* tetragonal Mg4La5Al(110) surface in P4/mmm, 5.5 Å thick: HSE12s calculated electronic band gap 0.00 eV
* rhombohedral Ni2CuAl5(11-20) surface in R3m, 4.2 Å thick: HSE03 calculated electronic band gap 0.00 eV
* half-Heusler ScNiSb in F-43m: HSE06 hybrid DFT calculated electronic band gap 0.40 eV [experimental value: band gap = 0.38 eV (Arrhenius fit of resistivity)]
* TaMoO4 in Cmmm, (100) surface, 10.4 Å film: r2SCAN meta-GGA calculated electronic band gap 0.00 eV
* orthorhombic Ba3Al4 in Immm: HSE06 hybrid DFT calculated electronic band gap 0.00 eV
* rhombohedral Li4BaAs2 in R-3m: GW (G₀W₀@PBEsol) calculated electronic band gap 1.17 eV
* rhombohedral Sc2Te3(10-10) surface in R-3, 8.1 Å thick: vdW-DF-cx calculated electronic band gap 0.54 eV
* monoclinic ZnCd2In3P3Se3 in Cm: GW (G₀W₀@PBEsol) calculated electronic band gap 1.24 eV
* Mn2IrO4 in Cmmm: HSE06 hybrid DFT calculated electronic band gap 0.00 eV
* tetragonal In4Sn(001) surface in P4/nbm, 13.1 Å thick: r2SCAN meta-GGA calculated electronic band gap 0.00 eV
* Ba5Mg4Ga in P4/mmm: HSEsol+SOC calculated electronic band gap 0.00 eV
* monoclinic In2GaP2As(010) surface in Cm, 6.1 Å thick: SCAN+rVV10 calculated electronic band gap 0.75 eV
* Fe2Rh3Cu in P-3m1, (10-10) surface, 10.8 Å film: HSE06 hybrid DFT calculated electronic band gap 0.00 eV
* tetragonal Zr4MoGa3 in I4/mcm: r2SCAN meta-GGA calculated electronic band gap 0.00 eV
* CuAg in Pmma: DFT (PBEsol) calculated electronic band gap 0.00 eV
* monoclinic ZrTiO4 in C2/m: HSE06 hybrid DFT calculated electronic band gap 4.22 eV [experimental value: ZrTiO4 (alloy, Pbcn): band gap = 3.65 eV (diffuse reflectance at room temperature)]
* orthorhombic LuCuPbSe3 in Cmcm: HISS calculated electronic band gap 2.21 eV
* cubic Cs2NaAlF6(110) surface in Fm-3m, 6.1 Å thick: HSE06 hybrid DFT calculated electronic band gap 6.94 eV
* orthorhombic AgCuNiSn in Ama2: HSE06 hybrid DFT calculated electronic band gap 0.00 eV
* GaAl2N2P in Cm: DFT-LDA calculated electronic band gap 0.00 eV
* tetragonal Fe2Al3(001) surface in I4/mmm, 7.1 Å thick: DFT-LDA calculated electronic band gap 0.00 eV
* MgNiO3 in R-3, (0001) surface, 18.0 Å film: rVV10 (remark: doubtful: the cell may not be fully relaxed) calculated electronic band gap 0.98 eV
* monoclinic InGa3Al2N6(100) surface in C2, 9.6 Å thick: HISS+SOC calculated electronic band gap 3.45 eV
* monoclinic Cd2Ga8Sb8TeS in Pm: HSE06 hybrid DFT calculated electronic band gap 0.73 eV
* TiTaWRu in P4mm, (110) surface, 4.4 Å film: HSE06 hybrid DFT calculated electronic band gap 0.00 eV
* trigonal K2AlF6 in P-3m1: HISS (remark: doubtful: a missing or small moment may come from starting with too little spin, or none) calculated electronic band gap 0.00 eV
* Sr2MgAu, thin film exposing the (110) face, about 8 Å thick, orientation given in the ordered crystal's axes, with silver in place of the outermost gold: HSE06 hybrid DFT calculated electronic band gap 0.00 eV
* Y4HfRh5 in P4/mmm, (110) surface, 9.4 Å film: HSE06 hybrid DFT calculated electronic band gap 0.00 eV
* tetragonal Ti3MoRu2(101) surface in P4/mmm, 11.6 Å thick: BLYP calculated electronic band gap 0.00 eV
* orthorhombic VOBr2 in Immm, free-standing 2D crystal, 2 layers thick: HSE06+D3(BJ) calculated electronic band gap 1.08 eV
* tetragonal Pt2Pd12CdAg in I4/mmm: r2SCAN meta-GGA calculated electronic band gap 0.00 eV
* RuRhPt2Al4 in P4mm, (110) surface, 10.9 Å film: HSE06 hybrid DFT calculated electronic band gap 0.00 eV